DFT results

[WC] RhNi3Si2(010) [Pmc21], 13.8 Å film (remark: doubtful: it includes the strain energy of another functional's geometry): surface energy = 2.6 J/m2
[PBEsol] SrO6Cl2 [Fdd2], S substituting for Cl, 1 in 8: substitution energy = -3.5 eV
[r2SCAN+D3(BJ)] As2O3 [C2]: volume = 17 Å³/atom; vs experiment: As2O3 (P21/c): volume 16.56 Å³/atom (diffraction)
[HSE06] ordered Cd0.5Zn0.5Te [P1], aluminum dopant on a zinc site (site 1 of 3), 1 in 6: calculated widest gap near the Fermi level = 1.540 eV, calculated gap between filled and empty levels = 0.000 eV